Computed values

crystal; space group; method; remark; bulk modulus B [GPa]; lab value
rutile ZnF2; P42/mnm; LDA; -; 128; bulk modulus = 105.15 GPa (rutile, 296 K, adiabatic, Hill average from single-crystal elastic constants, ultrasonic pulse)
alpha-BiBO; C2; AM05; it relaxed far from the starting structure; 47; bulk modulus = 38 GPa (high-pressure powder XRD)
spodumene (LiAlSi₂O₆); -; PBE+D3; -; 139; bulk modulus = 144 GPa (spodumene HT-C2/c)
cubic Laves phase yttrium dialuminide; -; optB86b-vdW; -; 83; bulk modulus = 80 GPa